Simulation summary

- rhombohedral Sn3PtS7Te in No. 160: r²SCAN energy of formation -0.44 eV per atom
- hexagonal Mg2ZnS3 in No. 193: SCAN energy of formation -1.37 eV per atom
- AuIn in I41/amd: r²SCAN energy of formation -0.08 eV per atom [measured: AuIn (phase not stated): formation enthalpy = -10.8 kcal/mol (298.15 K)]
- CoBiS in Pmn21: WC (remark: doubtful: it includes the strain energy of another functional's geometry) energy of formation -0.29 eV per atom
- Cs2Au2Te5Se in C2: GGA-PBEsol energy of formation -0.40 eV per atom
- AgRhSe2 in R-3m: LDA energy of formation -0.18 eV per atom
- tetragonal Li4OBrI in No. 107: r²SCAN energy of formation -1.81 eV per atom
- monoclinic HfZr3Zn2N2 in No. 8: GGA-PBEsol energy of formation -1.07 eV per atom
- orthorhombic Ta2TiW3 in No. 65: optB88-vdW (remark: doubtful: it includes the strain energy of another functional's geometry) energy of formation -0.05 eV per atom
- rhombohedral MgZnPt2O6 in No. 146: r²SCAN energy of formation -1.28 eV per atom
- tetragonal Y2ZrN3 in No. 139: LDA energy of formation -2.14 eV per atom
- K2C4N4IBr in C2/m: LDA (remark: doubtful: it includes the strain energy of another functional's geometry) energy of formation 0.06 eV per atom
- monoclinic AgBSe2 in No. 12: r²SCAN+D3(BJ) energy of formation -0.11 eV per atom
- tetragonal Co2CrSe4 in No. 111: vdW-DF-cx (remark: doubtful: it includes the strain energy of another functional's geometry) energy of formation -0.24 eV per atom
- orthorhombic Sr2MgCdAl8 in No. 71: r²SCAN energy of formation -0.12 eV per atom
- trigonal SrTbZn2Ga2 in No. 164: GGA-PBEsol energy of formation -0.51 eV per atom
- cubic ordered NiSn0.5Ge1.5 in No. 224: LDA energy of formation -0.08 eV per atom
- tetragonal NiAu3 in No. 123: LDA energy of formation 0.03 eV per atom
- orthorhombic bismuth orthotantalate (BiTaO4) in No. 30: RPA@r²SCAN energy of formation -2.32 eV per atom
- orthorhombic TiTaWAl in No. 47: r²SCAN energy of formation -0.14 eV per atom
- tetragonal SrLa in No. 129: mBEEF energy of formation 0.07 eV per atom
- trigonal SrSbBiO6 in No. 149: AM05 energy of formation -1.61 eV per atom
- tetragonal Pt3Cd in No. 123: GGA-PBEsol energy of formation -0.13 eV per atom
- FeZr2 in I4/mcm: r²SCAN energy of formation 0.04 eV per atom
- C15 MgZn2: GGA-PBEsol energy of formation -0.14 eV per atom [measured: MgZn2 (P63/mmc): formation enthalpy = -32.7 kJ/mol (298 K, tin solution calorimetry)]
- monoclinic ordered PbSe0.5Te0.5 in No. 12: HSE energy of formation -0.52 eV per atom
- hexagonal ZrAg3 in No. 194: AM05 energy of formation 0.01 eV per atom
- rhombohedral Y2AsTe in No. 166: r²SCAN energy of formation -1.78 eV per atom
- monoclinic Rb3GaP2O8 in No. 12: MACE-MPA-0 (machine-learned potential) energy of formation -2.29 eV per atom
- monoclinic LaCuGa in No. 12: HSE (remark: doubtful: it includes the strain energy of another functional's geometry) energy of formation -0.50 eV per atom
- tetragonal TiV2Ir in No. 131: LAK energy of formation -0.61 eV per atom
- trigonal lithium hexachlorohafnate (Li2HfCl6) in No. 162: rVV10 energy of formation -2.06 eV per atom